According to r2SCAN, Ga6Al10B (R3m) has a density ρ of 4.30 g/cm^3, an energy relative to the most stable decomposition products of 127 meV per atom, an atomization energy per atom of 3.36 eV/atom and a DOS at E_F of 0.33 per eV per atom.
According to HSEsol, Sr2LiSiF (Pmma) has a density ρ of 3.01 g/cm^3 and an energy relative to the most stable decomposition products of 122 meV per atom.
At the r2SCAN level, ordered Mg0.5Zn0.5Co2B2 (P2/c) shows a net spin moment of 0.00 μB per atom.
At the r2SCAN level, CaZn2P2 (P-3m1) shows a formation energy of -0.85 eV/atom.
According to HSEsol, MgAuScO3 (R3m) has a net spin moment of 0.00 μB per atom.
At the r2SCAN level, Ti2CrO6 (I41/amd) shows a B_0 of 205 GPa.
At the HSE06 level, AgS (Pbca) shows a calculated direct gap E_g^dir of 1.92 eV and a calculated SOC-corrected band gap of 1.73 eV.
According to r2SCAN, the (0001) surface of WNi6Sn (P-3m1) (slab: large) has an E_ads(H) from r2SCAN of -0.55 eV, an E_ads(Cl) from r2SCAN of -1.06 eV and an E_ads(H) − E_ads(Cl) (r2SCAN) of 0.51 eV.
According to r2SCAN+rVV10, the (0001) face of MoTeSe (P-6m2) has a surface energy σ of 0.19 J m⁻².
At the HSE06 level, Cs2CuAlCl5F (P21/m) shows a calculated bandgap of 4.88 eV.
At the r2SCAN level, the (001) face of Nb6Ra4O13 (I4/mmm) shows a surface energy σ of 0.30 J m⁻².
At the r2SCAN level, Cd3Os4Zr3Hf3 (I4mm) shows an atomic volume of 18.9 Å³/atom.
At the r2SCAN level, SnRhMg2 (P63/mmc) shows a net spin moment of 0.00 μB per atom.
According to r2SCAN+U, dinickel orthosilicate (Fd-3m) has a Wulff-shape surface energy Σγ_hkl A_hkl/ΣA_hkl of 1.78 J m⁻², a largest {hkl} Wulff area fraction of 42 %, a flatness of the Wulff construction of 1, a Wulff shape elongation of 1, a sphericity of the Wulff shape of 0.94 and an E_f of a 5 nm nanoparticle of -1.916 eV/atom.
At the r2SCAN level, the (100) face of AlFe4Ta3Sb2 (Imm2) (non-spin-polarized) shows a surface energy σ of 2.36 J m⁻².
According to HSE06, Mo2AgNa3O8 (R-3m) has a calculated direct gap E_g^dir of 4.37 eV and a calculated SOC-corrected band gap of 4.24 eV.
At the r2SCAN+rVV10 level, Co2KSb2 (I4/mmm) shows a formation energy of -0.09 eV/atom.
According to r2SCAN, Zr4GaN4 (P4mm) (anion: N) has a hydrolysis reaction energy ΔE for NH3 generation of -1.53 eV per H₂O.
According to r2SCAN, Ni5Ca (P6/mmm) has a largest atomic magnetic moment of 0.62 Bohr magnetons, a saturation magnetization of 0.38 T, a magnitude of the spin polarization at the Fermi level of 69 % and an E(lowest non-FM order) − E(FM) of 30 meV per magnetic atom.
According to r2SCAN, a He_i center in Pd3Ca2O8 (R-3m) has a He-induced change in net cell magnetic moment (one atom added) of 0.00 Bohr magnetons.
At the r2SCAN level, C15 Os2Ce shows a shear elastic modulus of 24 GPa and a Young modulus of 70 GPa.
According to r2SCAN+rVV10, AlZnSbTe (Pca21) has a B_0 of 53 GPa.
At the PBEsol level, Pd20Th3Ge6 (Fm-3m) shows a calculated bandgap of 0.00 eV.
At the r2SCAN level, the (100) face of MgLa2O4 (Pbam) (remark: may be polar) shows a surface energy σ of 1.64 J m⁻².
According to r2SCAN+rVV10, GeSiTe3 (P-31m) has a density ρ of 5.54 g/cm^3, an energy relative to the most stable decomposition products of 10 meV per atom, an atomization energy per atom of 3.34 eV/atom and a DOS at E_F of 0.46 per eV per atom.
According to r2SCAN, LuRhO3 (Pnma) has a formation energy of -2.41 eV/atom. When it is measured, the formation enthalpy is -1180 kJ/mol (at 298 K, by a solid-electrolyte electrochemical cell).
At the r2SCAN+rVV10 level, anorpiment (arsenious sulfide) shows a density ρ of 3.31 g/cm^3, an energy relative to the most stable decomposition products of 6 meV per atom and an atomization energy per atom of 3.24 eV/atom. Measurements on As2S3 (monoclinic, P21/c) find a density of 3.43 g/cm³. Measurements on As2S3 (phase not stated) find a cohesive energy of 3.32 eV per atom (heats of formation).
At the r2SCAN+rVV10 level, SnIn2MgN4 (Pc) shows a calculated bandgap of 0.84 eV.
According to r2SCAN, Sn4Cu4Hf3 (I-42m) has an atomic volume of 20.8 Å³/atom.
According to PET-MAD, anharmonic (SCPH), static frequency at 300 K, on a structure that the potential relaxed and DFT didn't, CsMoReO7 (Cmc21) (temperature: 300) has a static frequency of the lowest Γ-point optical phonon at 300 K from SCPH with a machine-learned potential of 28 cm^-1.
According to r2SCAN, Ca3Ba2Cs2H8S2 (I4/mmm) has a net spin moment of 0.00 μB per atom.
At the r2SCAN+rVV10 level, K12Cd5BeTe11 (P1) shows a shear elastic modulus of 7 GPa and a Young modulus of 18 GPa.